| Crystal | Symmetry | System | experimental value | Theory | Remark | Work function φ [eV] |
|---|---|---|---|---|---|---|
| CuBi | P63/mmc | (10-10) surface, 15.0 Å film | - | DFT (PBEsol) | - | 4.1 |
| Nb5Te4 (001) surface | No. 87 | 3.6 Å thin film | - | DFT (PBE) | - | 4.0 |
| B20 MnSi (001) surface | No. 198 | 4.5 Å thin film | - | DFT-LDA | - | 4.6 |
| tetrataenite (FeNi) | - | (101) facet, 10.1 Å thin film | - | DFT (PBE) | - | 4.7 |
| N5Nb4 (001) surface | No. 87 | 8.6 Å thin film | - | DFT (PBEsol) | - | 3.5 |
| In | Im-3m | (111) surface, 4.3 Å film | In (I4/mmm): work function 4.1 eV (approximate) | DFT-LDA | - | 4.3 |
| CoNiSi4 (100) surface | No. 12 | 12.3 Å thin film | - | r2SCAN meta-GGA | - | 5.0 |
| C2CrTi (11-20) surface | No. 166 | 8.8 Å thin film | - | DFT (PBEsol) | doubtful | 4.5 |
| HfSi4V (010) surface | No. 38 | 8.9 Å thin film | - | DFT (PBE) | - | 4.5 |
| pyrite-type PdSe2 (010) surface | - | 12.5 Å thin film | PdSe2 (puckered pentagonal layered, Pbca): work function 4.88 eV (film, 20 layers, Kelvin probe force microscopy) | DFT (PBEsol) | - | 4.9 |
| CdI2-type Br2Fe | No. 164 | nanosheet, 2L | - | DFT (PBEsol) | - | 4.9 |
| Al5Ni (001) surface | No. 10 | 19.7 Å thin film | - | DFT-LDA | doubtful: the cells may differ in a second way, such as a distortion that only some of them made, so their differences needn't come from the stated change | 4.1 |
| B2CoW2 (100) surface | No. 71 | 7.9 Å thin film | - | DFT (PBEsol) | - | 4.8 |
| PtRu (11-20) surface | No. 187 | 9.6 Å thin film | - | DFT (PBEsol) | - | 5.0 |
| As2Fe2Sr (101) surface | No. 139 | 7.5 Å thin film | - | DFT (PBE) | doubtful | 3.5 |
| WC-type NbN | P-6m2 | (11-20) surface, 13.2 Å film | NbN (phase not stated): work function 3.92 eV | DFT-LDA | - | 4.3 |
| Al4Ni3 (001) surface | No. 12 | 4.5 Å thin film | - | DFT (PBEsol) | - | 4.5 |
| B11 ZrAg | P4/nmm | (001) surface, 13.1 Å film | - | r²SCAN+rVV10 | - | 4.1 |
| PtSiZr (001) surface | No. 62 | 15.1 Å thin film | - | PW91 | - | 3.9 |
| O2Ti | - | (100) slab, ~14 Å thick, outermost O replaced by Se | - | DFT (PBEsol) | - | 5.5 |
| PtSe3TeTi | - | point defect As_{Te} in a sheet, 1/6 substitution | - | DFT (PBEsol) | doubtful | 4.6 |
| Cr2NCl | P3m1 | (11-20) surface, 6.3 Å film | - | DFT (PBE) | - | 4.6 |
| CaSi2 | - | (11-20) slab, ~8 Å thick, outermost Ca replaced by Cd | - | r2SCAN meta-GGA | - | 4.8 |
| ReSTe | No. 160 | nanosheet, 3L | - | PBE+D3(BJ) | doubtful | 4.6 |